First-principles data

## tetragonal BaLa2O5Zn (I4/mcm), point defect Ga(Zn), 1-in-4 replacement
MVS results
calculated largest eigenvalue gap in the neighborhood of the Fermi level: 3.707 eV
calculated energy of the lowest unoccupied state relative to the highest occupied state: 0.000 eV
measured: BaLa2O5Zn (I4/mcm): optical gap = 4.7 eV (roughly, from a Tauc plot for an indirect gap, at an unstated temperature, by diffuse reflectance, on a powder)

## trigonal GaIn7Se5Te3 (P3m1), neutral point defect V(Se) (site 1 of 5), 48-atom supercell
DFT-LDA results
calculated largest eigenvalue gap in the neighborhood of the Fermi level: 0.239 eV
calculated energy of the lowest unoccupied state relative to the highest occupied state: 0.239 eV

## monoclinic ClSTl3 (C2/m)
rVV10 results
calculated largest eigenvalue gap in the neighborhood of the Fermi level: 0.311 eV
calculated energy of the lowest unoccupied state relative to the highest occupied state: 0.311 eV

## Ga8Se3S5 (P1), neutral Ga vacancy (site 2 of 8), 32-atom cell
rVV10 results
remark: doubtful: the moment doesn't fit the electron count, so bands are partly filled on this k-mesh
calculated largest eigenvalue gap in the neighborhood of the Fermi level: 0.497 eV
calculated energy of the lowest unoccupied state relative to the highest occupied state: 0.000 eV

## trigonal Cd6S2Se3Te (P3m1), neutral point defect Se(i), 48-atom supercell
hybrid DFT (HSE06) results
calculated largest eigenvalue gap in the neighborhood of the Fermi level: 0.742 eV
calculated energy of the lowest unoccupied state relative to the highest occupied state: 0.742 eV

## orthorhombic Ag2CdGeS4 (Pna2_1), point defect Zn(Cd), 1-in-4 replacement
hybrid DFT (HSE06) results
calculated largest eigenvalue gap in the neighborhood of the Fermi level: 2.073 eV
calculated energy of the lowest unoccupied state relative to the highest occupied state: 2.073 eV
measured: undoped Ag2CdGeS4 (Pna21): band gap = 2.32 eV (UV/vis/NIR diffuse reflectance)

## hexagonal cadmium oxide (P6_3mc), neutral point defect V(O) (site 1 of 2), 32-atom supercell
DFT-LDA results
calculated largest eigenvalue gap in the neighborhood of the Fermi level: 0.316 eV
calculated energy of the lowest unoccupied state relative to the highest occupied state: 0.316 eV
measured: undoped CdO (Fm-3m): band gap = 0.8 eV

## trigonal Al3As2GaP2 (P3m1), neutral point defect As(P) (next to 4 Al), 32-atom supercell
hybrid DFT (HSE06) results
calculated largest eigenvalue gap in the neighborhood of the Fermi level: 2.063 eV
calculated energy of the lowest unoccupied state relative to the highest occupied state: 2.063 eV

## cubic HgMg3Se4 (P-43m), point defect S(Se), 1-in-16 replacement
hybrid DFT (HSE06) results
calculated largest eigenvalue gap in the neighborhood of the Fermi level: 2.305 eV
calculated energy of the lowest unoccupied state relative to the highest occupied state: 2.305 eV

## orthorhombic AsCuSe2 (Pnma)
B3PW91 results
calculated largest eigenvalue gap in the neighborhood of the Fermi level: 1.238 eV
calculated energy of the lowest unoccupied state relative to the highest occupied state: 1.238 eV

## trigonal HfSe8SnZr2 (P-3m1), point defect Pb(Sn), 1-in-4 replacement
DSH results
calculated largest eigenvalue gap in the neighborhood of the Fermi level: 0.550 eV
calculated energy of the lowest unoccupied state relative to the highest occupied state: 0.550 eV

## monoclinic AgCNO (P2_1/m), point defect Ca(Ag), 1-in-8 replacement
hybrid DFT (HSE06) results
calculated largest eigenvalue gap in the neighborhood of the Fermi level: 1.778 eV
calculated energy of the lowest unoccupied state relative to the highest occupied state: 0.899 eV
net spin magnetisation per cell: 1 μB
largest atomic spin magnetic moment: 0.278 μB

## trigonal Hf3S4Se4Ti (P-3m1), neutral point defect O(i), 36-atom supercell
M06-2X results
calculated largest eigenvalue gap in the neighborhood of the Fermi level: 2.867 eV
calculated energy of the lowest unoccupied state relative to the highest occupied state: 2.867 eV

## tetragonal BaO2 (I4/mmm)
DD-RSH-CAM results
calculated largest eigenvalue gap in the neighborhood of the Fermi level: 5.718 eV
calculated energy of the lowest unoccupied state relative to the highest occupied state: 5.718 eV

## tetragonal MgN4WZn2 (I-42m)
hybrid DFT (HSE06) results
calculated largest eigenvalue gap in the neighborhood of the Fermi level: 3.632 eV
calculated energy of the lowest unoccupied state relative to the highest occupied state: 3.632 eV

## rhombohedral gallium(II) sulfide (R-3m), point defect Pd(S), 1-in-14 replacement
HSE06+D3 results
calculated largest eigenvalue gap in the neighborhood of the Fermi level: 2.089 eV
calculated energy of the lowest unoccupied state relative to the highest occupied state: 2.089 eV
measured: GaS (3-layer polytype, R-3m): band gap = 2.55 eV (film, room-temperature photoluminescence)